Computed values

Al3 Ga1 N4 (space group P-43m, No. 215)
functional: GW (G0W0@PBE)
calculated band gap: 4.75 eV
measured: Al0.75Ga0.25N (alloy, wurtzite, P63mc): band gap = 5.25 eV (film, 300 K, deep-UV photoluminescence)

Ag1 Au6 Pt1 (space group I4/mmm, No. 139), (110) plane strained biaxially by +2.25%
functional: DFT (LDA)
calculated band gap: 0.00 eV

C8H8ClNO6 (space group P-1, No. 2)
functional: HSE06+D3
calculated band gap: 3.72 eV

Se1 Sn3 Te2 (space group P-3m1, No. 164), under uniaxial strain of -0.5% in the [0001] direction
functional: LAK
calculated band gap: 0.28 eV

Ag1 C2 N3 (space group Cmcm, No. 63), under uniaxial strain of -1% in the [001] direction
functional: LAK
calculated band gap: 3.49 eV

W2NbAl5 (space group I4/mmm), on the lattice of Ti2NbAl5
functional: DFT-HSE06
calculated band gap: 0.00 eV

Mg1 S1 Te3 Zn3 (space group Amm2, No. 38), under uniaxial strain of -1% in the [100] direction
functional: TPSSh
calculated band gap: 1.25 eV

Bi1 K1 S1 Te1 (space group Cm, No. 8)
functional: DFT-r2SCAN
remark: doubtful: a label or description may not fit the structure that was computed
calculated band gap: 0.80 eV

B4 Ga1 Hf1 (space group Immm, No. 71)
functional: DFT-HSE06
calculated band gap: 0.00 eV

Ag1 Au2 Ba4 Bi1 (space group R-3m, No. 166)
functional: DFT-HSE06
calculated band gap: 0.00 eV

Al2 Ca6 O1 (space group Fm-3m, No. 225), with the lattice vectors of Ca6In2O
functional: DFT-PBEsol
calculated band gap: 0.00 eV

C10H6Ga2F4N4 (space group C2/m, No. 12), under uniaxial strain of +1.5% in the [001] direction
functional: HISS
calculated band gap: 5.44 eV

ZnInGaSe3Te (space group P1), +2.4% uniaxial strain along [100], other dimensions held
functional: TASK
calculated band gap: 2.21 eV

C2 Ga1 In1 Zr4 (space group R-3m, No. 166)
functional: DFT-HSE06
calculated band gap: 0.00 eV

Ba2 La1 O6 Ta1 (space group R-3, No. 148), -1.5% equibiaxial strain in (11-20), other strain components zero
functional: DFT-HSE06
remark: doubtful: the cells may differ in a second way, such as a distortion that only some of them made, so their differences needn't come from the stated change
calculated band gap: 5.17 eV

Cu1 In1 Ni2 (space group P4/mmm, No. 123)
functional: PBEsol+SOC
calculated band gap: 0.00 eV

Mn1 Ru5 Sn6 (space group C2/m, No. 12)
functional: DFT-HSE06
calculated band gap: 0.00 eV

HfMn3Li8 (space group P3m1), on the lattice of HfMn3Zn8
functional: DFT-r2SCAN
calculated band gap: 0.00 eV

Al6 Ni1 Pt1 Ti4 (space group Imm2, No. 44), +1% equibiaxial strain in (001), other strain components zero
functional: mBEEF
calculated band gap: 0.00 eV

Bi1 K6 Na6 Sb3 (space group Cm, No. 8)
functional: WC
calculated band gap: 0.24 eV

perovskite YScO3, under uniaxial strain of -2% in the [001] direction
functional: evGW0@r²SCAN
calculated band gap: 7.20 eV
measured: YScO3 (phase not stated): band gap = 5.8 eV (film, co-sputtered on Ge)

F3 Y1 (space group P63/mmc, No. 194)
functional: DFT-PBEsol
calculated band gap: 7.47 eV

Al1 F6 La1 (space group Fm-3m, No. 225), under uniaxial strain of +2% in the [110] direction
functional: DFT (LDA)
calculated band gap: 6.42 eV

Ga3 In1 S4 (space group R3m, No. 160), external pressure of 2 GPa
functional: r²SCAN+D3(BJ)
calculated band gap: 1.61 eV

Br1 Co1 Fe1 P1 (space group Pmm2, No. 25)
functional: rev-vdW-DF2
calculated band gap: 0.00 eV

H6SeSBr2 (space group R3m), +1% biaxial strain in the (0001) plane
functional: HSE06+D3
calculated band gap: 5.47 eV

Al1 Cu4 Sc5 (space group P4/mmm, No. 123)
functional: DFT-HSE06
calculated band gap: 0.00 eV

Lu3PdNi2 (space group P4/mmm)
functional: r²SCAN+rVV10
calculated band gap: 0.00 eV

Bi2 Cd1 K2 Rb2 (space group R-3m, No. 166), (10-10) plane strained biaxially by -1%
functional: DFT-HSE06
calculated band gap: 0.83 eV

Al2 La1 Lu1 O6 (space group P-3m1, No. 164)
functional: DFT-HSE06
calculated band gap: 5.02 eV

CaAlF6 (space group Fm-3m)
functional: r²SCAN-L
calculated band gap: 0.00 eV

Fe1 Pd2 Rh1 (space group P4/mmm, No. 123)
functional: TPSS
calculated band gap: 0.00 eV